Simulation summary

We ran PET-MAD-S 1.6 (machine-learned potential) on AgAl5BaNi (space group C2/m, monoclinic) and found that its volume is 19.5 Å³/atom.
When C16H10HgN4S4 (space group C2) is calculated with r2SCAN+D3(BJ), the volume is 12.3 Å³/atom. In the lab, it shows a volume of 12.51 Å³/atom (105 K, diffraction).
When Cd2SSe (space group Cccm) is calculated with HSE06, the volume is 21.7 Å³/atom.
When BaHfO8V2 (space group P-3m1, trigonal) is calculated with SCAN, the volume is 16.4 Å³/atom.
When Al2B6Zn (space group P6/mmm, hexagonal) is calculated with SCAN, the volume is 8.6 Å³/atom.
When Br4Cl2RuTl2 (space group C2/m, monoclinic) is calculated with PBEsol, the volume is 27.0 Å³/atom.
We ran PBEsol on VB3 (space group R-3m) (+1.6% uniaxial strain along [1-100]) and found that its volume is 7.8 Å³/atom.
We ran r2SCAN on Zn2Hg3Te5 (space group I-4m2) and found that its volume is 32.6 Å³/atom.
We ran r2SCAN+rVV10 on ordered Sr0.5Ca0.5PdAl3 (space group Amm2, orthorhombic) and found that its volume is 20.1 Å³/atom.
When IrLi2Na2O4 (space group C2/m, monoclinic) is calculated with PET-OMat-S (machine-learned potential), the volume is 11.6 Å³/atom.
When Ir2Co7Ni (space group P3m1) (at 20 GPa) is calculated with SevenNet-l3i5 (machine-learned potential), the volume is 11.0 Å³/atom.
When AgBiC2Zr4 (space group P-6m2, hexagonal) is calculated with r2SCAN, the volume is 18.1 Å³/atom.
When Co3Ir2Si5 (space group C2/m) (+0.8% uniaxial strain along [100]) is calculated with PBEsol, the volume is 11.9 Å³/atom.
We ran r2SCAN on tetragonal PtS ((001) plane strained biaxially by -1.5%) and found that its volume is 18.3 Å³/atom. Experimentally, unstrained PtS (P42/mmc) has a volume of 18.36 Å³/atom (diffraction).
When Cd4S2Se3Sn (space group R-3m, rhombohedral) is calculated with PET-OMat-S (machine-learned potential), the volume is 23.4 Å³/atom.
When Al3Cu2NiSc2Zr (space group Amm2, orthorhombic) is calculated with PBEsol, the volume is 16.0 Å³/atom.
When Br4LiY (space group P2/m, monoclinic) is calculated with PET-OMAD-S+D3(BJ) (machine-learned potential), the volume is 26.8 Å³/atom.
We ran PBEsol on As3In4N (space group Pmm2, orthorhombic) and found that its volume is 24.4 Å³/atom.
When Fe2Mn3Ni2Rh (space group R3m, rhombohedral) is calculated with PBEsol (remark: doubtful), the volume is 10.9 Å³/atom.
We ran HSE06 on BiKMg2NaSb (space group Aem2, orthorhombic) and found that its volume is 30.8 Å³/atom.
We ran PBEsol on Sc2PdSi2 (space group C2/m) and found that its volume is 16.9 Å³/atom.
When Ga2NZn (space group Cmcm, orthorhombic) is calculated with PBEsol, the volume is 13.3 Å³/atom.
We ran PET-MAD-S 1.6+D3(BJ) (machine-learned potential) on C6Cl4S4 (space group P2_1/c, monoclinic) and found that its volume is 19.9 Å³/atom.
We ran LDA on K2NiF4-type Ca2GeO4 (space group I4/mmm, tetragonal) (+1.5% strain applied along the [110] axis) and found that its volume is 11.4 Å³/atom. As measured, unstrained Ca2GeO4 (Pnma) has a volume of 14.46 Å³/atom (295 K, diffraction).